Computed values

Compound, Space group, Case, Theory, Result, lab value
chi-Co3W, -, -1.2% isotropic strain within the (0001) plane, PBEsol, volume 11.0 Å³ per atom, unstrained Co3W (P63/mmc): volume 11.69 Å³/atom (diffraction)
Ga2PSb, P3m1, -, r2SCAN, elastic constant C44 33.46 GPa; Poisson's ratio (Hill average) 0.237; Vickers hardness (empirical estimate) 6.269 GPa; longitudinal speed of sound in a polycrystal 4.924 km/s; transverse speed of sound in a polycrystal 2.890 km/s; elastic Debye temperature 328.9 K, -